First-principles data

According to rVV10, Ba₂MnO₂Cl₂ (I4/mmm, #139) (remark: not the ground state) has a volume of 20.8 Å³/atom. According to MS-PBEl, Ag₃In (I4/mmm, #139) has a volume of 18.2 Å³/atom. In experiments on Ag3In (Pm-3m), the volume is 17.79 Å³/atom (diffraction). According to DFT-PBEsol, Ga3NAs2 (P3m1) has a volume of 18.7 Å³/atom. According to DFT-HSE06, rhombohedral double perovskite La₂MnNiO₆ has a volume of 11.5 Å³/atom. According to MACE-MPA-0 (machine-learned potential), TiAu₂ (I4/mmm, #139) ((100) plane strained biaxially by +1.2%) has a volume of 17.4 Å³/atom. Experiment gives unstrained TiAu2 (I4/mmm) a volume of 16.74 Å³/atom (diffraction). At the DFT-r2SCAN level, CuMoF6 (R-3) shows a volume of 12.7 Å³/atom. According to DFT-r2SCAN, Cu₂ZnSnSeTe₃ (Cm, #8) has a volume of 27.2 Å³/atom. According to DFT-HSE06, CaCoPH (R3̄m, #166) has a volume of 14.3 Å³/atom. At the HSEsol level, TaInS₂ (P6̄m2, #187) shows a volume of 19.9 Å³/atom. According to DFT-HSE06, AlB2P3 (P3m1) (-1.5% uniaxial strain along [0001]) has a volume of 14.1 Å³/atom. At the DFT-r2SCAN level, VNbMoP3 (R3) shows a volume of 14.6 Å³/atom. According to r2SCAN+rVV10, MnP-type rhodium monoarsenide has a volume of 15.4 Å³/atom. In the lab, RhAs (Pnma) shows a volume of 15.09 Å³/atom (diffraction). According to r2SCAN+D4, CuPS₃ (P4₂/mnm, #136) (under 2 GPa) has a volume of 19.3 Å³/atom. At the MACE-MPA-0 (machine-learned potential) level, CuAl₅ (P4/mmm, #123) shows a volume of 15.5 Å³/atom. At the DFT-PBEsol level, pseudocubic Si3P4 (P-43m) (+0.75% biaxial strain in the (110) plane) shows a volume of 18.4 Å³/atom. At the PET-OMAD-S (machine-learned potential) level, Ba2Ca2Sb2O (I4/mmm) shows a volume of 29.4 Å³/atom.